Simulation summary

## Na2ZnPtO4 in #13, temperature: 300
DFT (r2SCAN) results
lattice thermal conductivity in its best direction at 300 K by the Boltzmann equation in r2SCAN: 9.56 W/(m K)
mean lattice thermal conductivity with one isotope of each element at 300 K by the Boltzmann equation in r2SCAN: 6.52 W/(m K)
share of the heat-carrying phonons' scattering that is by four-phonon collisions at 300 K by the Boltzmann equation in r2SCAN: 7.1 %
free path beyond which half of the heat is carried at 300 K by the Boltzmann equation in r2SCAN: 28.9 nm
lattice thermal conductivity along a at 300 K by the Boltzmann equation in r2SCAN: 5.01 W/(m K)
lattice thermal conductivity along b at 300 K by the Boltzmann equation in r2SCAN: 5.49 W/(m K)

## TiTcSn4 in #140
DFT (r2SCAN) results
magnetic moment: 0.00 μB/atom

## CaHgSn in #186
DFT (r2SCAN) results
depth of absorption at 30.4 nm by TDDFT: 13.8 nm
depth of absorption at 58.4 nm by TDDFT: 41.4 nm
reflectance at 30.4 nm by TDDFT: 0.94 %
reflectance at 58.4 nm by TDDFT: 0.30 %

## Bi2Mg4O9 in #165
r²SCAN0 results
magnetic moment: 0.00 μB/atom

## anti-bixbyite Mg3P2
G0W0 from r²SCAN results
calculated least direct gap by G0W0, before the exciton: 2.77 eV

## IrGa2 in Fddd
r²SCAN+rVV10, for the best-conducting or the mean polarisation results
remark: above a zero of ε1 at 2.63 eV that is too damped to count
energy of the lowest plasmon for the best-conducting or the mean polarisation: 16.32 eV

## ordered In0.5Ga0.5N in #122
hybrid DFT (HSE06) results
calculated least direct gap: 1.50 eV
calculated band gap with spin-orbit coupling: 1.50 eV
measured: In0.5Ga0.5N (alloy, wurtzite, P63mc): band gap = 1.75 eV (film, 295 K, optical absorption)

## NpRh4Zn3 in #123
r²SCAN, from the optical spectrum results
plasma energy of the free electrons: 3.31 eV

## La2Te in I4/mmm
r²SCAN+rVV10 results
calculated band gap: 0.00 eV

## AcGaO3 in Pm-3m
DFT (r2SCAN) results
bulk modulus: 191 GPa

## V2O5 in #12
TASK results
calculated excess of the least direct gap over the band gap in TASK: 0.15 eV

## Zr4N3 in #12
isotropic Eliashberg theory in r²SCAN results
superconducting temperature by isotropic Eliashberg theory in r2SCAN, with any correction for spin-orbit coupling: 1.2 K

## BiIn2Te3 in P-3m1
r²SCAN+rVV10 results
plasma frequency along a: 4.08 eV
plasma frequency along b: 4.08 eV
plasma frequency along c: 4.20 eV
highest plasma frequency of any direction: 4.20 eV

## Ba2Sc2O5 (100) surface in #55
DFT (r2SCAN) results
surface energy: 0.94 J/m2

## Fe13Ge2 (31-1) surface in #12
DFT (r2SCAN) results
surface energy: 2.30 J/m2

## Pd2InTe (11-22) surface in #187
DFT (r2SCAN) results
surface energy: 0.70 J/m2